DFT results

the (11-1) Ag2Ga2SeTe3 surface (C2, monoclinic) (outermost layer Se, subsurface AgGa, from the bulk band edges) was studied in hybrid DFT (HSE06), where its ionization energy equals 5.53 eV.

An O interstitial in La2MgO6Pt (P21/c, monoclinic) (in the growth limit that most favours this defect) was studied in r²SCAN with HSE06 band edges (remark: further charges may be stable), where its formation energy with Fermi level at valence band top (charge 0) equals 2.88 eV, its formation energy with Fermi level at valence band top (charge -1) equals 5.24 eV and its formation energy with Fermi level at valence band top (charge -2) equals 7.25 eV.

Within r²SCAN+rVV10, the (110) BiLa3Se6 surface (Cmc21, orthorhombic) (outermost layer Se, subsurface La) is found to have a filled surface states above valence top of 0.20 eV and a tensile surface stress averaged over directions of 0.2 N/m.

Experimentally, NbSe2 (P63/mmc) has a work function of 5.9 eV. the (0001) 4H-NbSe2 surface (outermost layer Se, subsurface Nb, Se, Se, Nb, Se and Se) was studied in r²SCAN+rVV10, where its work function equals 5.63 eV.

As2Se2S (C2/m) was studied in r²SCAN+rVV10, where its energy above hull equals 36 meV/atom, its cohesive energy equals 3.04 eV/atom and its density equals 4.76 g/cm³.

Zn vacancy in Zn2BeO3 (Imm2) was studied in r²SCAN with HSE06 band edges, where its unpaired electrons (charge -1) equals 1 and its unpaired electrons (charge -2) equals 0.00.

A P dopant on a Ge site in Ge7Si9 (Pm, monoclinic) (1b site (0.38, 0.5, 1.0)) was studied in r²SCAN with HSE06 band edges (remark: further charges may be stable), where its transition level above valence band (+1/0) equals 0.96 eV and its transition level below conduction band (+1/0) equals 0.03 eV.

A pair made of an As dopant on a Te site and a Te vacancy in CdTe was studied in hybrid DFT (HSE06) (remark: the host may rearrange around As_Te–v_Te(-1)), where its metastable transition level above valence band (0/-1) equals 0.85 eV and its metastable transition level below conduction band (0/-1) equals 0.66 eV.